Simulation summary

[DFT-PBEsol] tetragonal Mn2NiZn [No. 123]: DOS within ~0.2 eV of EF = 0.725 states/eV per atom, ⟨vF⟩ = 3.241 10⁵ m/s, spin polarization near the Fermi level = -44.95 %, largest local spin magnetic moment μ_spin = 3.329 Bohr magnetons
[rVV10] hexagonal NbWS4 [No. 187]: DOS within ~0.2 eV of EF = 0.460 states/eV per atom
[DFT-PBEsol] cubic ruthenium [No. 225]: DOS within ~0.4 eV of EF = 1.071 states/eV per atom
[DFT-PBE] rhombohedral scandium oxide [No. 167], lattice parameters set to In2O3 values: avg. NN distance rNN = 2.163 Å, avg. NN distance at the Sc site (6 neighbors) = 2.221 Å
[MACE-MPA-0 (machine-learned potential)] WMoN2 [P63/mmc], +3% uniaxial strain along [1-100]: strain energy per atom = 14.36 meV per atom, uniaxial stress (tension positive) = 14.89 GPa
[DFT-PBE] monoclinic Nb3AsP2 [No. 8], Cm ordered phase, 42% dissimilar pairs: DOS within ~0.4 eV of EF = 0.280 states/eV per atom
[DFT-PBEsol] tetragonal YAu2 [No. 139]: calculated density = 13.26 g cm⁻³, avg. NN distance rNN = 2.974 Å, lattice parameter a = 3.678 Å, c-axis lattice parameter = 8.937 Å, avg. NN distance at the Y site (10 neighbors) = 2.993 Å; vs experiment: a = 3.691, c = 8.959 Å (MoSi2 type)
[DFT-PBEsol] Zn7S4Se3 [R3m], -0.8% biaxial strain in the (0001) plane: hole effective mass (harmonic mean over directions) = 0.358 m0, strain energy per atom = 1.372 meV per atom, direction-averaged in-plane stress σip (positive for tension) = -1.180 GPa
[DFT-PBEsol] hexagonal titanium carbide [No. 186]: volume = 11.5 Å³/atom; vs experiment: TiC (Fm-3m): volume 10.13 Å³/atom (diffraction)
[GFN1-xTB (tight binding)] Pb2Si6C7Ge [P3m1], -2.4% biaxial strain in the (0001) plane: DOS within ~0.4 eV of EF = 0.218 states/eV per atom, strain energy per atom = 17.19 meV per atom, direction-averaged in-plane stress σip (positive for tension) = -8.519 GPa
[GFN1-xTB (tight binding)] beta1-trinickel silicide, 2.5 GPa: volume = 12.1 Å³/atom
[WC] tetragonal TaVC2 [No. 123]: volume = 10.1 Å³/atom